Calculated properties

## wayneburnhamite (Ca2Pb3Si3O11)
r2SCAN+rVV10 results
B0: 50 GPa

## boron arsenide [P42/mnm, no. 136]
DFT (r2SCAN) results
B0: 129 GPa
measured: BAs (cubic, F-43m): bulk modulus = 142 GPa (single crystal)

## ZnPtO3 [R3c], (11-20) surface
DFT (r2SCAN) results
ionisation energy: 5.90 eV

## CuMn2P2N5 [Cmc21, no. 36]
r2SCAN+rVV10 results
formation energy from the elements: -0.56 eV/atom

## Cs2MgCl4 [Pnma, no. 62]
DFT (r2SCAN) results
ion-clamped dielectric constant (r²SCAN): 2.39

## MnFeAl2 [I4/mmm, no. 139], double counting: fixed, bands: r2scan, kelvin: 600
r2SCAN+DMFT at 600 K with a fixed double counting results
sensitivity of the electrical resistivity to a factor-of-ten decrease in the assumed scattering rate: 16 %
DMFT-calculated S²/ρ in the PM phase at 600 K: 1.0 μW/(cm K²)
κel (DMFT, PM phase, T = 600 K): 10.4 W/m-K

## molybdenum(VI) oxide [P21, no. 4]
hybrid DFT (HSE06) results
calculated smallest valence-to-conduction band separation at the same k-point: 2.82 eV
measured: MoO3 (orthorhombic alpha-MoO3, Pnma): smallest direct gap = 3.2 eV (nanostructure, diffuse reflectance spectroscopy)

## ilmenite-type CuVO3 [R-3]
r2SCAN+U results
formation energy from the elements: -1.80 eV/atom

## Ba(BrO3)2·H2O [Cc, no. 9]
r2SCAN+rVV10 results
formation energy from the elements: -0.87 eV/atom
measured: Ba(BrO3)2(H2O) (C2/c): formation enthalpy = -252.1 kcal/mol (298 K)

## gallium(III) oxide [Cmc21, no. 36]
DFT (r2SCAN) results
mass per unit volume: 4.35 g cm⁻³
energy relative to competing phases: 98 meV atom⁻¹
atomisation energy per atom: 4.83 eV/atom
measured: Ga2O3 (corundum, R-3c): density = 6.44 g/cm³ (calculated from unit cell); Ga2O3 (β, monoclinic, C2/m): cohesive energy = 4.9031 eV per atom (0 K)

## Ag2InAlTe4 [P2221]
DFT (r2SCAN) results
formation energy from the elements: -0.40 eV/atom

## Be5Ga2N2S5 [R3m, no. 160]
hybrid DFT (HSE06) results
HSE06 minimum same-k energy spacing from the lowest conduction band to the next near the conduction band minimum (up to 5 eV): 1.55 eV